Simulation summary

According to r2SCAN, Hf7Ge3O20 [C2/c] has a magnetic moment of 0.0 μB/atom.
At the r2SCAN level, tetragonal SrMoTeO6 [P-421m] shows a magnetic moment of 0.0 μB/atom.
At the PBE level, triclinic TlTm2SCl5 [P-1] shows a volume of 30 Å³/atom.
According to r²SCAN+U, monoclinic Na2MnCl6 [P21/c] has a largest atomic moment of 3.18 μB, a magnetisation of 0.17 T and a lead of parallel spins over the best other order of 2 meV per magnetic atom.
At the r²SCAN+rVV10 level, tetragonal NiBr2 [I41/amd] shows a largest atomic moment of 1.45 μB, a magnetisation of 0.00 T and a lead of parallel spins over the best other order of -181 meV per magnetic atom. Experiment gives NiBr2 (R-3m) an ordered moment of 2 μB (for Ni).
According to r2SCAN, hexagonal Re2N [P63/mmc] has a magnetic moment of 0.0 μB/atom.
At the r2SCAN level, hexagonal SnNbS2 [P63/mmc] shows a bulk modulus of 76 GPa.
According to r2SCAN, tetragonal BaTeF8 [I-4] has a magnetic moment of 0.0 μB/atom.
At the r2SCAN level, monoclinic LuMgBC2 [C2/m] shows a formation energy of -0.3 eV/atom.
According to HSE06, zinc-blende CuCl [F-43m] has a formation energy of -0.7 eV/atom. Experiment gives it a formation enthalpy of -134.7 kJ/mol, or -0.698 eV/atom (zincblende, 298 K).
At the HSE06 level, B2 NaF shows a calculated band gap of 8.4 eV. Measurements on NaF (Fm-3m) find a band gap of 11.5 eV (approximate value).
According to PBE+U, Ni2O(SO4) [I41/amd] has a magnetic moment of 0.0 μB/atom.
At the r²SCAN+D4 level, monoclinic TaI4Br [C2/m] shows a density of 5.45 g/cm³ and an energy above competing phases of 11 meV/atom.
At the optB86b-vdW level, alpha-SnO [P4/nmm] shows an exfoliation energy of 29.9 meV/Å².
At the r²SCAN+rVV10 level, MnCrS2 [Pmc21] shows a density of 3.52 g/cm³, an energy above competing phases of 164 meV/atom, a cohesive energy of 4.19 eV/atom and a states at Fermi level of 0.43 per eV per atom.
According to r2SCAN, tetragonal Ba3Nb2Tc2O12 [P4/mmm] has a density of 6.33 g/cm³, an energy above competing phases of 31 meV/atom and a cohesive energy of 6.17 eV/atom.
At the r²SCAN+rVV10 level, monoclinic K2Pb2S3 [C2/c] shows a density of 4.44 g/cm³ and a cohesive energy of 3.43 eV/atom.
According to r²SCAN+U, rhombohedral Ca4Mn2RuO9 [R3] has a density of 4.30 g/cm³.
According to r²SCAN+U, monoclinic Cd2P2O7 [C2/m] has a density of 4.82 g/cm³. When Cd2P2O7 (P-1) is measured, the density is 4.965 g/cm³ (288 K).
At the r2SCAN level, hexagonal LuPdAs [P-62m] shows a density of 10.73 g/cm³, a cohesive energy of 5.00 eV/atom and a states at Fermi level of 0.106 per eV per atom.
At the PBE level, monoclinic Ca4GdO(BO3)3 [Cm] shows a density of 3.67 g/cm³, an energy above competing phases of -8 meV/atom and a cohesive energy of 6.39 eV/atom. Experiment gives it a density of 3.736 g/cm³ (single crystal, calculated from X-ray cell).
At the PBE level, orthorhombic CaRh2B2 [Fddd] shows a formation energy of -0.6 eV/atom.
According to r²SCAN+rVV10, monoclinic NaNbV2O8 [P21] has a volume of 13 Å³/atom.
According to r2SCAN, Ba2CaF6 [P-62m] has a magnetic moment of 0.0 μB/atom.